{"formula": "PdLaSbO6", "sg": "P312, #149", "xc": "r2SCAN+rVV10", "atomic volume [Å3/atom]": 13.7}
{"formula": "lutetium trichloride (LuCl3)", "sg": "C2/m, #12", "xc": "r2SCAN meta-GGA", "atomic volume [Å3/atom]": 30.3}
{"formula": "Cs5MnO4", "sg": "P-1", "xc": "r2SCAN meta-GGA", "atomic volume [Å3/atom]": 26.4}
{"formula": "manganese(II) molybdate (MnMoO4)", "sg": "F-43m, #216", "xc": "r2SCAN+U", "atomic volume [Å3/atom]": 27.5, "lab value": "MnMoO4 (C2/m): volume = 14.23 Å³/atom (diffraction)"}
{"formula": "Cs3NaPb7O16 (cesium sodium lead oxide)", "sg": "Cmcm, #63", "xc": "r2SCAN+rVV10", "atomic volume [Å3/atom]": 20.3}
{"formula": "zinc dihydroxide (Zn(OH)2)", "sg": "Cmc21, #36", "case": "no spin", "xc": "r2SCAN+rVV10", "atomic volume [Å3/atom]": 8.1, "lab value": "Zn(OH)2 (P212121): volume = 10.65 Å³/atom (50 K, diffraction)"}
{"formula": "CsK2Au5", "sg": "P63/mmc", "xc": "r2SCAN meta-GGA", "atomic volume [Å3/atom]": 26.3}
{"formula": "CaNiSb (calcium nickel antimonide)", "sg": "Pnma, #62", "xc": "r2SCAN meta-GGA", "atomic volume [Å3/atom]": 20.6}
{"formula": "BaNb3O6 (barium niobium oxide)", "sg": "P4/mmm, #123", "xc": "r2SCAN meta-GGA", "atomic volume [Å3/atom]": 13.7, "lab value": "BaNb3O6 (R3m): volume = 13.19 Å³/atom (diffraction)"}
{"formula": "Hf4Ag3 intermetallic", "sg": "I4/mmm, #139", "xc": "r2SCAN meta-GGA", "atomic volume [Å3/atom]": 19.9}
{"formula": "Ni2ZrGa intermetallic", "sg": "R-3m, #166", "xc": "r2SCAN meta-GGA", "atomic volume [Å3/atom]": 14.0, "lab value": "Ni2ZrGa (Fm-3m): volume = 14.21 Å³/atom (diffraction)"}
{"formula": "cobalt arsenide sulfide (CoAsS)", "sg": "Pmn21, #31", "xc": "GGA-PBE", "atomic volume [Å3/atom]": 14.9, "lab value": "CoAsS (Pca21): volume = 14.49 Å³/atom (diffraction)"}
{"formula": "EuAl2H8 (europium aluminum hydride)", "sg": "I-4, #82", "xc": "r2SCAN meta-GGA", "atomic volume [Å3/atom]": 12.7}
{"formula": "Sr2Mn2O5 (strontium manganese oxide)", "sg": "Pbam, #55", "xc": "r2SCAN+U", "atomic volume [Å3/atom]": 12.6, "lab value": "volume = 12.58 Å³/atom (diffraction)"}
{"formula": "HfOsGe (hafnium osmium germanide)", "sg": "Ima2, #46", "xc": "r2SCAN meta-GGA", "atomic volume [Å3/atom]": 16.2}
{"formula": "LaGa2Ge2 (lanthanum gallium germanide)", "sg": "P63/mmc, #194", "xc": "GGA-PBE", "atomic volume [Å3/atom]": 24.4}